r2SCAN run on CdS [P63mc] finished: average electron effective mass = 0.15 m_0; vs measured: CdS (phase not stated): electron mass 0.2 m_e (isotropic)
PBEsol run on ordered Sn0.5Ge0.5 [P63/mmc] finished: average electron speed at the Fermi level = 9.257 10⁵ m/s
r2SCAN run on Al4P2AsSb [Pm] finished: bulk modulus B_0 = 75 GPa
PET-OMat-S (machine-learned potential) run on Ba2LiOsO6 [Fm-3m], under biaxial strain of -0.75% in the (111) plane finished: volume per atom = 14 A^3/atom; vs measured: unstrained Ba2LiOsO6 (Fm-3m): volume 13.31 Å³/atom (diffraction)
PBE run on Ti2Sn [P63/mmc], at 2.5 GPa finished: volume per atom = 18 A^3/atom; vs measured: Ti2Sn (P63/mmc) at ambient pressure: volume 17.81 Å³/atom (diffraction)
PBEsol run on ordered Zr0.25Ti0.75Si0.75Ge0.25 [Pm] finished: ΔE_f = -0.8 eV/atom
SCAN run on Al3AsSb2 [Cc] (remark: doubtful: it includes the strain energy of another functional's geometry) finished: total-energy difference E − E(ordered Imm2) = -2.510 meV atom⁻¹
PBE+D3(BJ) run on NbWS2Te2 [P3m1], uniaxially strained by -0.5% along [1-100] finished: mean lateral strain ε_lat = 0.098 %
PBEsol run on MgCd2Te3 [P3m1] finished: D_calc = 5.153 g/cc, average nearest-neighbour interatomic distance = 2.799 angstrom, a = 4.584 angstrom, unit-cell parameter c = 11.19 angstrom, avg. NN distance at the Mg site (4 neighbors) = 2.790 angstrom
PBE+D3(BJ) run on ordered Cd0.75Hg0.25S0.5Se0.5 [Pmm2] (remark: doubtful: it includes the strain energy of another functional's geometry) finished: ΔE_f = -0.5 eV/atom
PET-MAD-S 1.6 (machine-learned potential) run on PtBi2 [P31m], under biaxial strain of +2.4% in the (0001) plane finished: volume per atom = 27 A^3/atom; vs measured: unstrained PtBi2 (Pa-3): volume 25.08 Å³/atom (diffraction)
HSE06 run on double perovskite ScBa2TaO6, ordering with P4/mmm symmetry, 100% of pairs unlike finished: calculated E_g = 4.6 eV; vs measured: ScBa2TaO6 (Fm-3m): band gap 4.66 eV (powder, diffuse reflectance)
SevenNet-l3i5 (machine-learned potential) run on cubic SrRuO3 (remark: not the ground state) finished: total-energy difference E − E_C2/m = 2.91 meV atom⁻¹
PET-OMAD-S (machine-learned potential) run on zinc-blende ZnS, under biaxial strain of +1.6% in the (001) plane finished: E_strained − E_unstrained = 2.671 meV atom⁻¹, half-trace of the in-plane stress tensor (compression negative) = 1.388 GPa
revPBE run on LaTaO4 [P-4m2] finished: calculated E_g = 2.1 eV
PBEsol run on CoMn [R-3m] (remark: doubtful) finished: a = 2.413 angstrom, unit-cell parameter c = 11.96 angstrom, D_calc = 9.403 g/cc, average nearest-neighbour interatomic distance = 2.413 angstrom, minimum distance from Co to its nearest neighbors = 2.413 angstrom, d_max from Co to its first coordination shell = 2.432 angstrom
PBE run on RuNiAg [Fmm2] finished: volume per atom = 15 A^3/atom
HSE06@PBE run on ordered MoS0.5Se1.5 [P-6m2] finished: calculated E_g = 1.0 eV
SevenNet-0 (machine-learned potential) run on Fe2CoPd2Ni3 [C2/m], under biaxial strain of +1.6% in the (010) plane, other dimensions fixed finished: E_strained − E_unstrained = 6.493 meV atom⁻¹, half-trace of the in-plane stress tensor (compression negative) = 5.173 GPa
PBEsol run on PdMn [P4/mmm], constrained to the NiMn lattice finished: total magnetic moment per atom = 2.1 μ_B/atom
PBEsol run on PtSe2, sheet, on the lattice of PtS2 finished: conduction band minimum below the vacuum level = 4.3 eV
PBE run on Ta5VN6 [Cm] (remark: doubtful) finished: density of states within about 0.4 eV of the Fermi energy = 0.162 states/eV per atom
LDA run on Zr2CN [P-3m1] (remark: doubtful: it includes the strain energy of another functional's geometry) finished: ΔE_f = -1.6 eV/atom
PBE run on Pb6SnS7 [R-3m], at p = 1.5 GPa finished: volume per atom = 26 A^3/atom
PBE+D3(BJ) run on BiVSe4 [P21/m], started as P21 finished: ΔE_f = -0.3 eV/atom
PBEsol run on orthorhombic BaTiO3, under biaxial strain of -1% in the (010) plane finished: E_strained − E_unstrained = 2.962 meV atom⁻¹, half-trace of the in-plane stress tensor (compression negative) = -3.500 GPa
r2SCAN run on Sr2Pd2In [C2/c], under biaxial strain of +1.5% in the (100) plane finished: calculated E_g = 0.0 eV
GW (G0W0@PBE) run on ordered Hf0.5Zr0.5O2 [P-4m2], under biaxial strain of -3% in the (100) plane finished: calculated direct band gap = 5.771 eV
PBEsol run on Hg3PO4Br [P213] finished: ΔE_f = -1.2 eV/atom
PBEsol run on K2Zn3Te4 [P-43m], at p = 1 GPa finished: volume per atom = 34 A^3/atom
PBE run on ordered Cd0.5Zn0.5S [R3m] finished: D_calc = 4.380 g/cc, average nearest-neighbour interatomic distance = 2.407 angstrom, a = 4.004 angstrom, unit-cell parameter c = 19.82 angstrom, avg. NN distance at the S site (4 neighbors) = 2.463 angstrom
PBE run on TiMoC2 [R-3m], constrained to the VMoC2 lattice finished: density of states within about 0.2 eV of the Fermi energy = 0.308 states/eV per atom, average electron speed at the Fermi level = 5.677 10⁵ m/s